DFT results

1. ZnTi$_3$ (Pmm2), +1.5% biaxial strain in the (001) plane: PBE N(E) within ~0.2 eV of E$_F$ 1.119 states/eV per atom, average Fermi velocity 1.391 10⁵ m/s, elastic strain energy 3.580 meV atom⁻¹, avg. in-plane stress (+ = tension) 2.751 GPa
2. NiPt$_2$Fe (P4/mmm): r2SCAN ΔH$_f$ -0.3 eV per atom
3. zinc-blende Si$_{0.5}$Ge$_{0.5}$, -1% uniaxial strain along [111]: LDA calculated VBM–CBM gap 0.4 eV; vs experiment: Si0.5Ge0.5 (alloy, amorphous): optical gap 1.45 eV (film, hydrogenated a-Si,Ge:H, about 50 at.% Ge, glow discharge, Tauc plot)
4. stannite SnHgCu$_2$Se$_4$ (I-42m): MACE-MPA-0 (machine-learned potential) average volume per atom 26 A^3/atom; vs experiment: volume 24.25 Å³/atom (diffraction)
5. ordered Ga$_{0.5}$Al$_{0.5}$Bi (P3m1), -2.4% uniaxial strain along [0001]: rSCAN calculated VBM–CBM gap 0.0 eV
6. ordered SrHf$_{0.5}$Zr$_{0.5}$N$_2$ (C2/m), +4.5% uniaxial strain along [100]: PBEsol average volume per atom 15 A^3/atom
7. Sc3TaO7 (C2221), +1.6% biaxial strain in the (010) plane: MACE-MPA-0+D3(BJ) (machine-learned potential) average volume per atom 12 A^3/atom
8. W$_4$Ta (C2/m): PBE N(E) within ~0.2 eV of E$_F$ 0.377 states/eV per atom
9. ordered FeS$_{0.5}$Te$_{0.5}$, 2D form: PBEsol (remark: doubtful) work function φ 4.3 eV
10. MoNb (Pm-3m): PET-OMat-S (machine-learned potential) average volume per atom 17 A^3/atom
11. ordered Ge$_{0.2}$Si$_{0.8}$C (Cm), at 8 GPa: GFN1-xTB (tight binding) orientationally averaged effective hole mass (harmonic average) 0.706 m_0
12. ordered Sn$_{0.0625}$Si$_{0.4375}$Ge$_{0.5}$ (Pm): PET-OMat-S (machine-learned potential) ΔH$_f$ 0.0 eV per atom
13. LiInH$_2$F$_2$ (R3m), at 6 GPa: HSE06@PBE calculated VBM–CBM gap 3.2 eV
14. ytterbium monoxide (YbO) (Fm-3m): PBE (remark: doubtful) average volume per atom 13 A^3/atom; vs experiment: volume 14.35 Å³/atom (diffraction)
15. TeF4 (P212121): PBE+D3(BJ) longest Te bond length in the first coordination shell 2.212 Å
16. zinc-blende silicon carbide: GFN1-xTB (tight binding) calculated E$_g$^dir 3.830 eV; vs experiment: smallest direct gap 6.0 eV (cubic, 300 K)
17. ordered SnPtS$_{3.5}$Se$_{0.5}$ (Cm), -3% uniaxial strain along [100]: PBE+D3(BJ) orientationally averaged effective hole mass (harmonic average) 0.507 m_0, elastic strain energy 1.499 meV atom⁻¹, longitudinal stress in uniaxial tension (+) or compression (−) -0.697 GPa
18. ZrOHCl (Pmm2), +0.8% biaxial strain in the (001) plane: PBE lattice constant a 3.114 Å, unit cell dimension b 3.353 Å, unit-cell edge length c 5.554 Å, mass per unit volume 4.115 g/cc, mean NN distance 1.706 Å, strain perpendicular to the (001) plane -0.420 %
19. PbMgGe$_2$N$_4$ (Cm), at 8 GPa: rev-vdW-DF2 calculated VBM–CBM gap 1.0 eV
20. GaTlCo$_4$Re$_2$ (R-3m): r2SCAN (remark: not the ground state) net magnetization 0.7 μB per atom
21. ordered Mg$_{0.5}$Zn$_{0.5}$Al$_2$O$_4$ (F-43m), +1.5% biaxial strain in the (111) plane, other dimensions held: PBEsol calculated E$_g$^dir 4.105 eV
22. ordered Sn$_{0.5}$Ge$_{0.5}$ (I-4m2), +0.8% biaxial strain in the (001) plane: PET-MAD-S 1.6 (machine-learned potential) average volume per atom 29 A^3/atom
23. ordered W$_{0.75}$Mo$_{0.25}$O$_3$ (P4/mmm): PBEsol lattice constant a 7.608 Å, unit-cell edge length c 3.804 Å, mass per unit volume 6.332 g/cc, mean NN distance 1.900 Å
24. Zn$_2$RbBO$_3$H$_2$ (R32), on the lattice of RbZn2BO3F2: HSE06@PBE calculated E$_g$^dir 5.714 eV
25. Cs2Sn4Cl5Br5 (Cm), +2.4% uniaxial strain along [100]: PBE elastic strain energy 0.382 meV atom⁻¹, longitudinal stress in uniaxial tension (+) or compression (−) 0.249 GPa
26. ordered InP$_{0.6}$As$_{0.4}$ (Cm): PET-OMAD-S (machine-learned potential) lowest optical-branch frequency at the BZ center (negative for an imaginary mode) 48.38 cm-1
27. tetragonal lead titanate (P4mm), -1.6% uniaxial strain along [110]: PET-OMat-S (machine-learned potential) (remark: doubtful: it relaxed to a cell whose proportions differ from the given one's by over 8%) average volume per atom 14 A^3/atom; vs experiment: unstrained PbTiO3 (P4mm): volume 12.67 Å³/atom (158 K, diffraction)
28. TiTaSi$_2$ (Cmmm): vdW-DF-cx ΔH$_f$ -0.4 eV per atom
29. FeVP$_2$S$_6$ (C2), +2% biaxial strain in the (001) plane: HSE06 (remark: doubtful: it includes the strain energy of another functional's geometry) elastic strain energy 7.188 meV atom⁻¹
30. ordered Cs$_{0.5}$Rb$_{1.5}$FBr (I4/mmm): LDA (remark: without LO-TO splitting) ω$_{max}$(Γ) 161 cm-1
31. HgCa$_2$Sb (Fm-3m), +2% biaxial strain in the (111) plane: PBEsol average volume per atom 28 A^3/atom
32. zinc-blende indium phosphide, +1.2% biaxial strain in the (001) plane: SevenNet-l3i5+D3(BJ) (machine-learned potential) lowest optical-branch frequency at the BZ center (negative for an imaginary mode) 333.8 cm-1